Calculated properties

Al2GaInSe6 (R3) by PET-MAD-S 1.6 (machine-learned potential) => stiffness matrix element C44 22.28 GPa, polycrystalline Poisson's ratio ν (Hill average) 0.328, polycrystalline P-wave velocity 4.616 km/s, isotropic aggregate VS 2.334 km/s, Debye temperature from elastic constants 278.0 K
Al2Be2NiZn (Pm), at 12 GPa by rSCAN => density of electronic states g(E) within roughly 0.4 eV on either side of the Fermi level 0.286 states/eV per atom
TiSi (Cmmm) by LDA (remark: without LO-TO splitting) => highest-frequency Γ mode without LO–TO splitting 371 cm⁻¹
α-quartz O2Si by PBE (remark: without LO-TO splitting) => highest-frequency Γ mode without LO–TO splitting 1138 cm⁻¹; vs observed: highest zone-centre phonon 1157 cm⁻¹ (1.5 K, infrared reflectivity fit)
Ga2InP3 (Cmc2_1), -1% uniaxial strain along [100] by PET-OMAD-S (machine-learned potential) => energy relative to the unstrained structure 0.741 meV per atom, tension-positive uniaxial stress -1.088 GPa
ordered CdS0.5Se0.5 (P3m1) by PBE0 => calculated minimum direct energy gap 2.098 eV
NbWS4 (Cm), +2.4% uniaxial strain along [001], other dimensions held by PBE+D3(BJ) => calculated band gap 0.0 eV
ordered Mg0.25Cd0.75Te (Cm) by PBEsol => V/N 34 Å³/atom
ReS4W (P-6m2) by PBE+rVV10L => formation energy from the elements -0.6 eV atom⁻¹
ordered Mg0.5Cd0.5Se (P3m1) by PBEsol => calculated band gap 1.2 eV
Ge2TaZr (Pmm2), at 5 GPa by PBEsol => density of electronic states g(E) within roughly 0.2 eV on either side of the Fermi level 0.463 states/eV per atom
GaInSeTe (R3m), -2.4% biaxial strain in the (0001) plane by PET-OMat-S+D3(BJ) (machine-learned potential) => softest optical mode frequency at q = 0 (negative if unstable) 37.65 cm⁻¹
In3O6Sc (R3) by LDA (remark: doubtful) => mh* (harmonic average over directions) 2.073 m₀
ordered Sc0.5Al0.5N (C2/m) by SCAN => calculated band gap 1.9 eV
Ga7InS4Se4 (Cm), -2% uniaxial strain along [010] by PBE+D3(BJ) => energy relative to the unstrained structure 2.826 meV per atom, tension-positive uniaxial stress -1.867 GPa
CaPbSe6Sn2 (P4/mmm) by LAK (remark: doubtful: it includes the strain energy of another functional's geometry) => formation energy from the elements -0.2 eV atom⁻¹
As4GaIn4P (R3m), -1.2% uniaxial strain along [0001] by PBEsol => V/N 26 Å³/atom
Nb3AsP2 (Cm) by LDA => calculated band gap 0.0 eV
O2Sn (P6_3mc) by LDA => V/N 12 Å³/atom; vs observed: O2Sn (P42/mnm): volume 11.91 Å³/atom (diffraction)
O9Sr3Ti2Zr (Cmmm), -0.75% biaxial strain in the (001) plane by r2SCAN (remark: doubtful) => mh* (harmonic average over directions) 1.274 m₀
ordered Mg0.5Zn0.5F2 (I4_1/amd) by LDA => calculated minimum direct energy gap 4.083 eV
Cr2K3NaO8 (P-3m1), +2% uniaxial strain along [0001] by PBE => calculated minimum direct energy gap 2.963 eV
GeIr3LaSi (P-6m2) by PW91 => density of electronic states g(E) within roughly 0.4 eV on either side of the Fermi level 0.291 states/eV per atom
B2NAs (P-4m2), +1% biaxial strain in the (110) plane by r2SCAN (remark: without LO-TO splitting) => highest-frequency Γ mode without LO–TO splitting 850 cm⁻¹
27R-CSi, +4.5% uniaxial strain along [0001] by HSE06 => calculated minimum direct energy gap 4.112 eV; vs observed: unstrained CSi (3C, F-43m): smallest direct gap 6.0 eV (298 K)
CrFeGe2Rh4 (R-3m) by PET-OMat-S (machine-learned potential) (remark: without LO-TO splitting) => highest-frequency Γ mode without LO–TO splitting 233 cm⁻¹
BiGeS4Sb (I-4m2) by PBEsol => formation energy from the elements -0.2 eV atom⁻¹
MoS4Te4W3 (Pm) by r2SCAN+D3(BJ) => a-axis lattice constant 5.907 Å, b-axis length 3.338 Å, lattice parameter c 13.55 Å, D_calc 7.997 g/cc, mean NN distance 2.545 Å, β (conventional cell) 91.45 °
YTaO4 (P-4m2) by r2SCAN => calculated band gap 2.8 eV; vs observed: YTaO4 (phase not stated): optical gap 5.1 eV (undoped, absorption and luminescence spectra)
VGeSi (F222) by r2SCAN => formation energy from the elements -0.2 eV atom⁻¹
PbSSeSn, free-standing 2D crystal by HSE06@PBE (remark: doubtful) => conduction band minimum below the vacuum level 2.6 eV
CrNbSi (P-62m) by PBE => formation energy from the elements -0.5 eV atom⁻¹